Simulation summary

compound	symmetry	case	theory	remark	volume per atom [Å^3/atom]	experiment
Li3VTe4	P-43m	-	r²SCAN	doubtful: two programs disagree under PBEsol	36	-
Lu2AgC	R-3m	-	r²SCAN	-	19	-
Hf3ZrC	Pm-3m	-	SCAN	-	19	-
SrScAgTe3	Cmcm	-	GGA-PBEsol	-	28	-
AgHg2InS4	I-42m	-	r2SCAN+SOC	-	25	-
La2ScInO	P4/mmm	-	r²SCAN	-	24	-
CSiGe2	Pmm2	-	DFT-LDA	-	16	-
YAuAgIn	F-43m	-	PET-OMat-S (machine-learned potential)	-	21	-
NbWRhAl	P4mm	-	GGA-PBEsol	-	15	-
Mo3WS12	P4	-	rVV10	-	25	-
BaCa2Bi2	P-3m1	-	PET-OMAD-S (machine-learned potential)	-	39	-
WMo2Cr	P4/mmm	-	PET-OMAD-S (machine-learned potential)	-	14	-
CsTiO6Cl	P312	-1.2% biaxial strain in the (0001) plane	PET-OMAD-S (machine-learned potential)	-	15	-
BaMgIn3	I-4m2	+1% biaxial strain in the (001) plane	M06-SX	-	29	-
Rh2In2Sn	P-3m1	-	HSEsol	-	18	-
Ir2NiAu2	R-3m	-	HSE	-	15	-
InAlAsP	P-4m2	-	r²SCAN	-	24	-
HgGa4As4S	R3m	-	r²SCAN	-	23	-
CeNI	P4/nmm	-	rVV10	-	25	-
tetragonal GeAs	-	-	DFT-LDA	-	19	-
RbBa2TaO5	Immm	-	optB88-vdW	-	18	-
Mg2Zn2SnPbO8	C2/m	-	r2SCAN+rVV10	-	12	-
SrRhSi6	P4/mmm	-	MS-PBEl	-	17	-
LiH	R3m	-	BLYP	-	8	LiH (Fm-3m): volume 8.16 Å³/atom (diffraction)
LiNbO3-type MgTiO3	R3c	-	MACE-MPA-0 (machine-learned potential)	-	11	MgTiO3 (R-3): volume 10.26 Å³/atom (diffraction)
Au3NbSe3Te	R3m	-	GGA-PBEsol	-	27	-
HfPbSe3Te	P3m1	+2.4% biaxial strain in the (0001) plane	r2SCAN+D3(BJ)	-	29	-
SrHg2Al2	Fmmm	-	PET-OMAD-S (machine-learned potential)	-	23	-
Ba2CaH6	P-3m1	-	GGA-PBEsol	-	15	-
Au3AgCu2	P4/mmm	-	EAM (force field)	-	15	-
Zr2Ni2AlSb	I-42d	-	PET-OMat-S (machine-learned potential)	-	18	-
TlInCd2F4Cl2	I4mm	-	rVV10	-	22	-